First-principles data

Calculations on neutral B at an interstitial site (Bᵢ) in delta-MoN (space group No. 186) (32-atom supercell, N-rich conditions) with PBE yield a ΔE_f of 3.67 eV.
With optB86b-vdW, we obtain for orthorhombic PtSi(001) (11.8 Å slab) (remark: doubtful: it includes the strain energy of another functional's geometry) a surface energy of 1.74 J/m^2.
Calculations on an isolated sheet of As₂SSe₂ (space group No. 8) (N = 2 layers) with PBE+D3(BJ) (remark: doubtful) yield an ionisation energy of 5.11 eV.
Calculations on the (112̄0) surface of PbSi₉ (lead silicide) (space group No. 160) (4.0 Å slab) with LDA (remark: doubtful: it includes the strain energy of another functional's geometry) yield a surface energy of 1.01 J/m^2.
Calculations on CoNi₃B₂ (cobalt nickel boride) (space group No. 42) with LDA yield a computed electronic band gap of 0.00 eV.
Calculations on SnCSi₆(112̄0) (space group No. 160) (3.7 Å slab) with r²SCAN+rVV10 yield an electron affinity χ of 4.61 eV.
With optB88-vdW, we obtain for Br substituting for Se (site 4 of 4) in Sn3S2Se4 (space group P3m1) (1 in 16) a computed widest band gap in the vicinity of the Fermi level of 0.334 eV and a computed gap between the highest occupied and lowest unoccupied levels of 0.000 eV.
Calculations on Mg₂SnSiN₄ (space group No. 6) with HSEsol yield a computed electronic band gap of 1.23 eV.
Calculations on neutral antisite Ge on the W sublattice (Ge_W) in NbWGeSi₃ (space group No. 38) (supercell size: 36 atoms) with PBEsol yield an electronic DOS in a window of about ±0.4 eV centered on the Fermi energy of 0.329 states/eV per atom.
With PBE+D3(BJ), we obtain for Hf2Se3S (space group Cm) a formation energy of -1.43 eV per atom.
With PBEsol, we obtain for SnSiC2 (space group P3m1) a computed widest band gap in the vicinity of the Fermi level of 1.042 eV and a computed gap between the highest occupied and lowest unoccupied levels of 1.042 eV.
With r2SCAN, we obtain for a Sb-for-Ge substitution (Sb_Ge) (site 4 of 5) in PbGe₇ (lead germanide) (space group No. 25) (on 1 of 28 sublattice sites) an electronic DOS in a window of about ±0.4 eV centered on the Fermi energy of 0.132 states/eV per atom.
With r2SCAN, we obtain for a Sb-for-Hg substitution (Sb_Hg) (site 4 of 4) in CdHg₄Se₄Te (space group No. 44) (on 1 of 12 sublattice sites) (remark: doubtful: it includes the strain energy of another functional's geometry) a substitution energy E_sub of 1.47 eV.
With HSE06, we obtain for anticotunnite Na₂S a computed electronic band gap of 3.15 eV.
Calculations on a Zr-for-Hf substitution (Zr_Hf) in HfTiH₄ (hafnium titanium hydride) (space group No. 166) (Zr doping level: 14.3%) with PBE yield a length of lattice vector a of 3.301 angstrom, a unit-cell edge length c of 15.41 angstrom, an average distance from the dopant site to its 8 nearest neighbors of 2.042 angstrom and a change in cell volume per atom of 0.426 %.
Calculations on GaBP₂(100) (space group No. 115) (5.3 Å slab) with MACE-MPA-0 (machine-learned potential) yield a surface energy of 0.77 J/m^2.
Calculations on the (110) surface of Ru₂ZnSi (ruthenium zinc silicide) (space group No. 123) (6.2 Å slab) with PET-OMAD-S (machine-learned potential) yield a surface energy of 1.98 J/m^2.
With PBEsol, we obtain for the (111) surface of C (space group Fd-3m) (22.7 Å film, hydrogen-capped) an ionisation energy of 3.41 eV.
Calculations on a neutral Fe vacancy (next to 8 Fe) in Fe7Ru (space group Im-3m) (32-atom cell) with PBEsol yield an electronic DOS in a window of about ±0.4 eV centered on the Fermi energy of 1.043 states/eV per atom, a spin polarization near the Fermi level of 22.75 %, a net magnetic moment of the simulation cell (spin only) of 64.45 Bohr magnetons and a largest atomic spin magnetic moment of 2.398 Bohr magnetons.
With HSE06+D3(BJ), we obtain for SnGeSiN₄(010) (space group No. 11) (7.8 Å slab) a computed electronic band gap of 1.19 eV.
Calculations on an isolated sheet of Pb₄S₃O with PBE (remark: doubtful: the cell and its end members may not have kept one structure) yield an alloy formation energy referenced to the corresponding PbO and PbS sheets of 96.77 meV/atom.
With PBE, we obtain for a Cd-for-Bi substitution (Cd_Bi) (site 2 of 2) in a sheet of GeBi₂Te₄ (on 1 of 8 sublattice sites) (remark: doubtful) a workfunction of 4.91 eV.
With PBEsol, we obtain for an Al-for-Ti substitution (Al_Ti) in TiO₂ (titanium oxide) (space group No. 180) (on 1 of 9 sublattice sites) a length of lattice vector a of 5.691 angstrom, a unit-cell edge length c of 6.244 angstrom, an average distance from the dopant site to its 4 nearest neighbors of 1.754 angstrom and a change in cell volume per atom of -1.022 %.
With PET-OMat-S (machine-learned potential), we obtain for the (11-20) surface of TiAs (space group P63/mmc) (9.1 Å film) a surface energy of 1.30 J/m^2.
Calculations on GaAl (space group R-3m) with optB88-vdW (remark: doubtful) yield an electronic DOS in a window of about ±0.4 eV centered on the Fermi energy of 0.372 states/eV per atom.
Calculations on the (10-10) surface of Ta2NbC3 (space group P-3m1) (8.2 Å film) with PBE yield a workfunction of 3.94 eV.
With r2SCAN, we obtain for a neutral Al interstitial in In2GaAl2P5 (space group Cm) (30-atom cell) a computed widest band gap in the vicinity of the Fermi level of 1.243 eV and a computed gap between the highest occupied and lowest unoccupied levels of 0.000 eV.
With PBEsol, we obtain for the (110) surface of GeSiO4 (space group C2221) (15.2 Å film) (remark: doubtful: it includes the strain energy of another functional's geometry) a surface energy of 0.89 J/m^2.
With r2SCAN, we obtain for an isolated sheet of BAs (space group No. 194) (1-layer slab) (remark: doubtful: it includes the strain energy of another functional's geometry) a formation energy of 0.31 eV per atom.
Calculations on layered hexagonal AlN(0001) (8.4 Å slab) with HSE06@PBE yield a computed min. direct gap of 4.767 eV. As measured, AlN (F-43m) has a smallest direct gap of 5.93 eV (film, spectroscopic ellipsometry).
Calculations on Ti4CrFe2Ni (space group R3m) with r²SCAN+rVV10 yield a computed electronic band gap of 0.00 eV.
Calculations on neutral antisite Nb on the Ta sublattice (Nb_Ta) (site 1 of 2) in Ta₂NbVO₁₀ (tantalum niobium vanadium oxide) (space group No. 6) (28-atom cell, chemical potentials of the pure elements) with PET-OMAD-S (machine-learned potential) yield a ΔE_f of 0.55 eV.